DFT results

formula  space group  system  lab value  method  result
BaSrHfNbO<sub>6</sub>  Pmmm  -  -  GGA-PBE  volumetric mass density 6.989 g/cm^3; mean distance to the closest neighbouring atom 2.221 Å; cell length a 4.126 Å; b-axis length 5.833 Å; lattice parameter c 5.848 Å; average of the 5 shortest interatomic distances from the Nb site 2.046 Å
Zr<sub>2</sub>CN  P3m1  -  -  r²SCAN  volumetric mass density 6.869 g/cm^3; mean distance to the closest neighbouring atom 2.306 Å; cell length a 3.292 Å; lattice parameter c 16.11 Å
CoNi<sub>2</sub>Ge<sub>6</sub>  I4/mmm  -  -  GGA-PBE  volumetric mass density 7.225 g/cm^3; mean distance to the closest neighbouring atom 2.468 Å; cell length a 4.050 Å; lattice parameter c 17.16 Å; mean first-shell distance ⟨R⟩ for the Ge site 2.668 Å
BaSi<sub>2</sub> (barium disilicide)  P6/mmm  -  a = 4.39, c = 4.83 Å (diffraction); BaSi2 (orthorhombic BaSi2 type, Pnma): density 3.68 g/cm³  r²SCAN  volumetric mass density 4.286 g/cm^3; mean distance to the closest neighbouring atom 2.747 Å; cell length a 4.113 Å; lattice parameter c 5.116 Å; average of the 3 shortest interatomic distances from the Si site 2.375 Å
cubic STO  -  biaxial ε<sub>∥</sub> = +2%, (001) plane  unstrained SrTiO3 (Pm-3m): density 5.11 g/cm³ (theoretical full density)  GGA-PBEsol  volumetric mass density 5.008 g/cm^3; mean distance to the closest neighbouring atom 2.119 Å; shortest Sr–neighbor distance in the first coordination shell 2.767 Å; largest Sr–ligand distance in the first coordination shell 2.810 Å; ε<sub>zz</sub> (z normal to the (001) plane) -1.106 %
1T-titanium ditelluride  -  -  density 6.28 g/cm³, a = 3.777, c = 6.498 Å (CdI2 type, X-ray diffraction)  PBE+D3(BJ)  volumetric mass density 6.677 g/cm^3; mean distance to the closest neighbouring atom 2.748 Å; cell length a 3.696 Å; lattice parameter c 6.370 Å; average of the 6 shortest interatomic distances from the Ti site 2.748 Å
Sn<sub>2</sub>SiGeS<sub>8</sub>  Pmmm  -  -  r²SCAN  volumetric mass density 3.855 g/cm^3; mean distance to the closest neighbouring atom 2.400 Å; cell length a 3.562 Å; b-axis length 8.391 Å; lattice parameter c 8.571 Å; mean first-shell distance ⟨R⟩ for the S site 2.478 Å
stumpflite (PtSb)  -  -  a = 4.132, c = 5.483 Å  r²SCAN  volumetric mass density 12.60 g/cm^3; mean distance to the closest neighbouring atom 2.772 Å; cell length a 4.175 Å; lattice parameter c 5.531 Å; average of the 6 shortest interatomic distances from the Sb site 2.779 Å
AlNbO<sub>4</sub> (aluminium niobate)  P-4m2  -  -  r²SCAN  volumetric mass density 5.183 g/cm^3; mean distance to the closest neighbouring atom 1.896 Å; cell length a 3.379 Å; lattice parameter c 5.159 Å; average of the 4 shortest interatomic distances from the Al site 1.896 Å
Rb<sub>4</sub>VS<sub>4</sub>  P-43m  biaxial ε<sub>∥</sub> = +1%, (110) plane  -  GGA-PBE  volumetric mass density 2.834 g/cm^3; mean distance to the closest neighbouring atom 2.735 Å; shortest V–neighbor distance in the first coordination shell 2.250 Å; largest V–ligand distance in the first coordination shell 2.250 Å; ε<sub>zz</sub> (z normal to the (110) plane) -0.793 %
InBNAs  R3m  -  -  GGA-PBEsol  volumetric mass density 6.013 g/cm^3; mean distance to the closest neighbouring atom 1.834 Å; cell length a 3.454 Å; lattice parameter c 17.20 Å; average of the 3 shortest interatomic distances from the In site 2.167 Å
BaPbTi<sub>2</sub>O<sub>6</sub>  Pmm2  -  -  GGA-PBE  volumetric mass density 6.353 g/cm^3; mean distance to the closest neighbouring atom 2.025 Å; cell length a 3.908 Å; b-axis length 7.802 Å; lattice parameter c 4.597 Å; average of the 12 shortest interatomic distances from the Pb site 2.921 Å
AuCu9Sn2  P3m1  -  -  GGA-PBE  volumetric mass density 9.115 g/cm^3; mean distance to the closest neighbouring atom 2.609 Å; cell length a 2.932 Å; lattice parameter c 24.62 Å; average of the 12 shortest interatomic distances from the Sn site 2.883 Å
bcc magnesium metal  -  -  Mg (phase not stated): density 1.74 g/cm³ (hexagonal)  GGA-PBE  volumetric mass density 1.768 g/cm^3; mean distance to the closest neighbouring atom 3.095 Å; cell length a 3.574 Å; shortest Mg nearest-neighbor distance 3.095 Å
Al  Fm-3m  -  density 2.69 g/cm³ (fcc), a = 4.049 Å (cubic, 300 K)  GGA-PBE  volumetric mass density 2.726 g/cm^3; mean distance to the closest neighbouring atom 2.854 Å; cell length a 4.036 Å; shortest Al nearest-neighbor distance 2.854 Å
AuB<sub>3</sub>Sb<sub>3</sub>  Pm  -  -  GGA-PBE  volumetric mass density 6.269 g/cm^3; mean distance to the closest neighbouring atom 2.004 Å; cell length a 6.501 Å; b-axis length 4.081 Å; lattice parameter c 6.716 Å; β angle of the conventional unit cell 117.9 degrees